Q: What does PBEsol give for Cd4HgTe6Zn (Pm)?
A: The computed band gap is 0.4 eV.

Q: What does revPBE give for CN3Ti4 (Pm-3m) (external pressure of 7.5 GPa)?
A: The volume is 10 Å³ per atom.

Q: What does rev-vdW-DF2 give for MoTiSe3Te (P21/m) (+1% uniaxial strain along [100], other dimensions held)?
A: The computed band gap is 0.0 eV.

Task: estimate the PBE result for wurtz-stannite CdLi2S4Sn (under biaxial strain of +1.5% in the (010) plane).
Answer: volume 24 Å³ per atom
Experiment gives unstrained CdLi2S4Sn (Pmn21) a volume of 22.48 Å³/atom (296 K, diffraction).

Q: What does HSE06@PBE give for B3GaIn4N8 (P3m1)?
A: The computed band gap is 1.1 eV.

Task: estimate the r2SCAN result for Ge4Si4Ti3Zr (C2) (+0.5% strain applied along the [001] axis).
Answer: longest distance from Ti to its first shell of neighbours 3.338 Å and mean transverse strain -0.107 %

Task: estimate the HSE06 result for LiBiO3 (P21/c) (on the lattice of LiNbO3).
Answer: computed band gap 2.1 eV
When unstrained LiBiO3 (Pccn) is measured, the optical gap is 1.8 eV (diffuse reflectance).

Task: estimate the SevenNet-l3i5 (machine-learned potential) result for GeSc2Se2Te2 (I-4m2) ((001) biaxial strain, ε∥ = +1.6%, ε⊥ = 0).
Answer: energy relative to the unstrained cell 5.076 meV/atom and mean in-plane stress, positive in tension 1.813 GPa

Q: What does PBE0@PBE give for a 2D form of InTe?
A: The ionization energy is 6.1 eV.

Q: What does MACE-MPA-0 (machine-learned potential) give for N5Ti4Zr (I4/m) (-1.5% strain applied along the [100] axis)?
A: The energy relative to the unstrained cell is 2.946 meV/atom and the uniaxial stress, positive in tension is -6.296 GPa.

Q: What does GW (G₀W₀@PBE) give for SSeZn2 (P3m1) (under biaxial strain of +3% in the (0001) plane)?
A: The computed band gap is 2.3 eV.

Task: estimate the PBEsol result for AsGaIn3P3 (Amm2).
Answer: computed band gap 0.4 eV

Task: estimate the GFN1-xTB (tight binding) result for AlGaAs2 (P1).
Answer: volume 23 Å³ per atom

Task: estimate the r2SCAN result for SnSi5C6 (P3m1).
Answer: formation energy -0.1 eV per atom

Task: estimate the PBE+D4 result for BrCd2Cl3 (P3m1).
Answer: formation energy -1.2 eV per atom

Q: What does vdW-DF-cx give for Cl8HgK4Zn (Pm) (remark: doubtful)?
A: The hole mass (harmonic mean over directions) is 1.221 m_e.

Q: What does AM05 give for Co2Fe3Ni (P4/mmm) (under biaxial strain of -3.6% in the (001) plane)?
A: The magnetic moment is 2.0 μB per atom.

Q: What does r2SCAN give for Au3S2TaTe2 (Cmm2) (under biaxial strain of -1.6% in the (010) plane)?
A: The longest distance from Te to its first shell of neighbours is 2.748 Å and the strain normal to the (010) plane is 1.043 %.

Q: What does PBE+D3(BJ) give for InKO6TaY (P4mm)?
A: The volume is 14 Å³ per atom.

Task: estimate the GLLB-SC result for B3NP2 (Imm2).
Answer: computed band gap 1.0 eV

Q: What does PBEsol give for Si9Sn (R3m) (in the GeSi9 lattice)?
A: The density of states within about 0.2 eV of the Fermi level is 0.095 states/eV per atom.

Task: estimate the PBEsol result for AlCl8Mg2Tl (Cmmm) (external pressure of 1 GPa).
Answer: computed smallest direct gap 2.672 eV

Task: estimate the PET-MAD-S 1.6 (machine-learned potential) result for Mo3IrCuAl3 (P3m1) (+1% biaxial strain in the (0001) plane).
Answer: volume 16 Å³ per atom

Q: What does PET-OMat-S (machine-learned potential) give for RuCoSi4 (P4/mmm)?
A: The formation energy is -0.4 eV per atom.

Task: estimate the SevenNet-0 (machine-learned potential) result for AlGa2InO6 (R3).
Answer: bulk modulus 182 GPa

Q: What does PBEsol give for C5Si4Zr (R3m) (remark: doubtful)?
A: The hole mass (harmonic mean over directions) is 0.812 m_e.

Q: What does SCAN give for AuNa3O (Pm-3m)?
A: The bulk modulus is 37 GPa.

Task: estimate the PBE result for CGeSn2 (R3m) ((10-10) biaxial strain, ε∥ = -1.5%, ε⊥ = 0).
Answer: density of states within about 0.2 eV of the Fermi level 0.182 states/eV per atom, mean Fermi velocity 4.303 10⁵ m/s, energy relative to the unstrained cell 5.359 meV/atom and mean in-plane stress, positive in tension -2.544 GPa

Task: estimate the PBEsol result for MgZnO2 (R-3m) (-0.5% uniaxial strain along [11-20]).
Answer: lattice constant c 29.38 Å, density 5.304 g/cm³, mean distance to the nearest neighbour 2.109 Å, shortest distance from Zn to its first shell of neighbours 2.128 Å, longest distance from Zn to its first shell of neighbours 2.147 Å and mean transverse strain 0.132 %

Q: What does GLLB-SC give for Ca2N2Zn (I4/mmm) ((001) biaxial strain, ε∥ = +2.4%, ε⊥ = 0)?
A: The hole mass (harmonic mean over directions) is 1.017 m_e.

Q: What does PET-OMat-S (machine-learned potential) give for BaMg4Sb4Sr (P2/m) (remark: without LO-TO splitting)?
A: The highest zone-center phonon is 253 cm⁻¹.

Task: estimate the PBEsol result for CN2Nb2Ti (P3m1).
Answer: density of states within about 0.2 eV of the Fermi level 0.446 states/eV per atom